Computed values

## Cu3Au-type Ni3Pt
EAM (force field) results
volume: 11.4 Å³ per atom

## SnMgLi2Se4 (#82)
hybrid DFT (HSE06) results
volume: 25.8 Å³ per atom

## AlGaP2 (#160), ε_biax = +1.5% in the (0001) plane
PET-OMAD-S (machine-learned potential) results
volume: 20.7 Å³ per atom

## TlSbF4 (#5), ε_biax = -1% in the (001) plane
HISS results
volume: 20.9 Å³ per atom
observed: unstrained TlSbF4 (P21/c): volume = 18.04 Å³/atom (diffraction)

## Ca2HgCuP2 (P-6m2)
PET-MAD-S 1.6 (machine-learned potential) results
volume: 20.7 Å³ per atom

## SeO2 (Pmc21)
r²SCAN+D3(BJ) results
volume: 14.2 Å³ per atom
observed: SeO2 (P42/mbc): volume = 14.65 Å³/atom (173 K, diffraction)

## Ir3ScC (#221)
GAM results
volume: 13.7 Å³ per atom

## KCP (Cc)
DFT (LDA) results
volume: 25.5 Å³ per atom